Calculations on CuBiTe₂ (copper bismuth telluride) in No. 166 with LDA yield a volume of 25.5 Å3/atom.
With PBEsol, we obtain for ScTaIn₂As₂ (scandium tantalum indium arsenide) in No. 22 a volume of 18.8 Å3/atom.
Calculations on gamma-Si₃N₄ with WC yield a volume of 8.4 Å3/atom. Measurements on Si3N4 (P63/m) find a volume of 10.42 Å³/atom (diffraction).
Calculations on ThPdSn in F-43m with LDA yield a volume of 24.7 Å3/atom.
With PBE, we obtain for BiSb in P21/m a volume of 34.8 Å3/atom.
With r2SCAN, we obtain for ordered Sn₀.₃₇₅Si₀.₁₂₅Ge₀.₅ in No. 146 a volume of 24.6 Å3/atom.
With rSCAN, we obtain for rock-salt CdTe in Fm-3m a volume of 28.0 Å3/atom. Measurements on CdTe (F-43m) find a volume of 34.01 Å³/atom (diffraction).
With PBEsol, we obtain for B2 AuZn in No. 221 (-2% biaxial strain in the (001) plane) a volume of 15.3 Å3/atom. As measured, unstrained AuZn (Pm-3m) has a volume of 15.48 Å³/atom (diffraction).